At the r²SCAN+SOC level, the (1 0 1) face of tetragonal tantalum niobium silicide TaNb2Si2 (P4/mbm) (film 12.3 angstroms in thickness) shows a density of states N(E) averaged over approximately E_F ± 0.2 eV of 0.539 states/eV per atom.
According to PBEsol+U, a vanadium atom occupying an Ag lattice site in chalcopyrite silver aluminium selenide (25% V doping) has a total spin magnetic moment of the cell of 3.958 μ_B and a largest atomic spin magnetic moment of 3.098 μ_B.
According to r²SCAN-L, Be substituting for Pd in pyrite-type PdN2 (Pa-3) (1 in 8) has a calculated ε(lowest unoccupied) − ε(highest occupied) of 0.000 eV.
According to MS-PBEl, tetragonal LuVNO (P4/mmm) has a largest atomic spin magnetic moment of 2.393 μ_B.
According to DFT-r2SCAN, trigonal europium copper zinc phosphide Eu3Cu2Zn2P4 (P-3m1) has a density of states N(E) averaged over approximately E_F ± 0.4 eV of 1.441 states/eV per atom, a near-E_F spin polarization of 97.48 % and a largest atomic spin magnetic moment of 6.861 μ_B.
According to SOGGA, neutral N at an interstitial site (N_{i}) in orthorhombic Sr-Pd compound SrPd12 (Immm) (26-atom host supercell, Pd-rich regime) (remark: doubtful: it includes the strain energy of another functional's geometry) has a defect formation enthalpy ΔH_f of 0.4 eV.
According to DFT-PBEsol, an In atom occupying a Ga lattice site (In_{Ga}) (site 2 of 3) in orthorhombic strontium silver gallium germanide Sr2AgGa4Ge3 (C222) (1 out of 12) has a density of states N(E) averaged over approximately E_F ± 0.4 eV of 0.319 states/eV per atom.
According to DFT-HSE06, the (11-20) face of hexagonal Gd-Ga compound GdGa2 (P6/mmm) (film 8.4 angstroms in thickness) has a density of states N(E) averaged over approximately E_F ± 0.2 eV of 0.568 states/eV per atom, a near-E_F spin polarization of -8.57 % and a largest atomic spin magnetic moment of 7.269 μ_B.
At the DFT-HSE06 level, a neutral Ga-on-In antisite (Ga_{In}) (site 1 of 4) in monoclinic indium gallium arsenide In4GaAs5 (Cm) (30-atom simulation cell) shows a calculated largest gap near E_F of 0.309 eV and a calculated ε(lowest unoccupied) − ε(highest occupied) of 0.309 eV. In experiments on In0.8Ga0.2As (alloy, zinc blende, F-43m), the band gap is 0.52 eV (film, 300 K, photoluminescence).
According to DFT-r2SCAN, a neutral Al vacancy (V_{Al}) in tetragonal Ag-Cu-Al compound AgCu2Al (P4mm) (32-atom simulation cell) has a mean outward NN displacement Δr around the defect of -0.065 Å and a maximum atomic displacement in the host lattice of 0.129 Å.
At the r²SCAN+SOC level, a Ge atom occupying an Al lattice site (Ge_{Al}) (site 4 of 4) in trigonal Ca-Mg-Al compound CaMg3Al8 (P3m1) (1 out of 24) shows a density of states N(E) averaged over approximately E_F ± 0.4 eV of 0.400 states/eV per atom.
According to DFT-r2SCAN, neutral O at an interstitial site (O_{i}) in tetragonal LaCr2Si2C (P4/mmm) (24-atom simulation cell) (remark: doubtful) has a largest atomic spin magnetic moment of 1.640 μ_B.
At the r²SCAN+D3(BJ) level, a Cl atom occupying a S lattice site (Cl_{S}) (site 1 of 8) in trigonal hafnium zirconium niobium sulfide Hf2ZrNbS8 (P3m1) (1 out of 32) shows a density of states N(E) averaged over approximately E_F ± 0.4 eV of 0.298 states/eV per atom.
At the DFT-PBEsol level, In substituting for Ag in AgCu7 (Cmmm) (1 in 4) shows an energy of substitution of -0.2 eV.
At the DFT-HSE06 level, an As atom occupying an O lattice site (As_{O}) in delafossite silver aluminum oxide (R-3m) (1 out of 14) (remark: doubtful) shows a calculated largest gap near E_F of 0.613 eV. When undoped AgAlO2 (R-3m) is measured, the optical gap is 3.6 eV (powder, diffuse reflectance).
At the AM05 level, rhombohedral BaAlGaB2O7 (R3) (remark: doubtful: it includes the strain energy of another functional's geometry) shows an E_form of -2.6 eV/atom.
At the DFT-PBEsol level, orthorhombic strontium chromium molybdenum oxide Sr4CrMoO8 (Cmmm) (remark: doubtful) shows a bulk modulus B_0 of 139 GPa.
At the DFT-PBEsol level, a Lu atom occupying an Er lattice site (Lu_{Er}) in cubic Er-Au-Cu compound ErAuCu4 (F-43m) (1 out of 4) shows an energy of substitution of -0.2 eV.
According to DFT-HSE06, Ca3YNi8 (Cm) has a density of states N(E) averaged over approximately E_F ± 0.4 eV of 0.507 states/eV per atom.
At the DFT-r2SCAN level, a Sn atom occupying an In lattice site (Sn_{In}) in cubic Mg-La-Ag-In compound MgLaAgIn (F-43m) (1 out of 8) shows an energy of substitution of -0.2 eV.
According to N12, triclinic lanthanum cobalt nickel oxide La2CoNiO5 (P-1) has a density of states N(E) averaged over approximately E_F ± 0.4 eV of 0.402 states/eV per atom, a near-E_F spin polarization of -60.02 % and a largest atomic spin magnetic moment of 1.239 μ_B.
According to DFT-r2SCAN, the (1 1 0) face of tetragonal Sc2SbTe (P4/mmm) (film 8.7 angstroms in thickness) has an E_surf of 0.5 J/m².
According to DFT-r2SCAN, a Sb atom occupying an Au lattice site (Sb_{Au}) in hexagonal hafnium gold nitride Hf2AuN (P63/mmc) (1 out of 8) has an energy of substitution of 0.1 eV.
At the DFT-HSE06 level, rhombohedral HgGeO3 (R-3c) shows an average volume per atom of 11 Å^3/atom.